trigonal ordered In₀.₅Al₀.₅N (space group P3m1), biaxially strained by +1.5% in the (0001) plane by GW (G₀W₀@PBE) → computed direct gap E_g,dir 2.068 eV; vs observed: In0.5Al0.5N (alloy, wurtzite, P63mc): optical gap 2.56 eV (film, sputtered on sapphire, degenerate n-type 10^20-10^21 cm-3, Burstein-Moss shifted)
Al3P2As (space group P3m1) by HSE → computed direct gap E_g,dir 3.123 eV
tetragonal PbZnO₂ (space group P4mm), +2.4% [110] uniaxial strain, lateral dimensions fixed by rVV10 → computed direct gap E_g,dir 1.868 eV
GeZr4O10 (space group I4/mmm), at 16 GPa by GGA-PBEsol → computed direct gap E_g,dir 0.775 eV
ordered Mo₀.₅W₀.₅S₂, freestanding sheet by HSE06@PBE → computed direct gap E_g,dir 2.426 eV
hexagonal aluminum nitride (space group P6₃/mmc) by r²SCAN → computed direct gap E_g,dir 5.913 eV; vs observed: AlN (F-43m): smallest direct gap 5.93 eV (film, spectroscopic ellipsometry)
cubic lead fluoride (space group Fm-3m), biaxially strained by +3% in the (111) plane by BLYP → computed direct gap E_g,dir 4.588 eV; vs observed: unstrained PbF2 (cubic, Fm-3m): band gap 5.0 eV
fluorite-type tin dioxide (space group Fm-3m) by r²SCAN → computed direct gap E_g,dir 2.226 eV; vs observed: SnO2 (P42/mnm): band gap 3.5 eV (n-type electrode)
weberite-type Y₃TaO₇ (space group C222₁), applied [010]–[001] shear of +3.38% by HSE → computed direct gap E_g,dir 5.301 eV
tetragonal Ba₂ZrSnO₆ (space group P4/mmm), under 8 GPa pressure, initially orthorhombic Amm2 by r²SCAN → computed direct gap E_g,dir 4.848 eV; vs observed: BaZr0.5Sn0.5O3 (alloy, Pm-3m) at ambient pressure: band gap 4.2 eV (UV-vis diffuse reflectance at room temperature)
monoclinic ordered AlP₀.₇₅As₀.₂₅ (space group Pm), biaxially strained by +1.5% in the (100) plane by LDA → computed direct gap E_g,dir 1.257 eV
cotunnite-type SrH2 (space group Pnma) by PBEsol+D3(BJ) → computed direct gap E_g,dir 3.905 eV
TiO2-II (space group Pbcn), -1.5% biaxial strain in the (001) plane, other dimensions held by HSEsol → computed direct gap E_g,dir 4.163 eV; vs observed: unstrained TiO2 (anatase, I41/amd): smallest direct gap 3.5 eV
hexagonal ordered AlSe₀.₇₅S₀.₂₅ (space group P-6m2) by HSE06@PBE → computed direct gap E_g,dir 2.949 eV
monoclinic In₄HfZrSi₂O₁₄ (space group Cm) by GGA-PBE → computed direct gap E_g,dir 2.505 eV
tetragonal Ba₂SrTi₃O₉ (space group P4/mmm), [001] axis strained uniaxially by +0.5% by HSE → computed direct gap E_g,dir 3.326 eV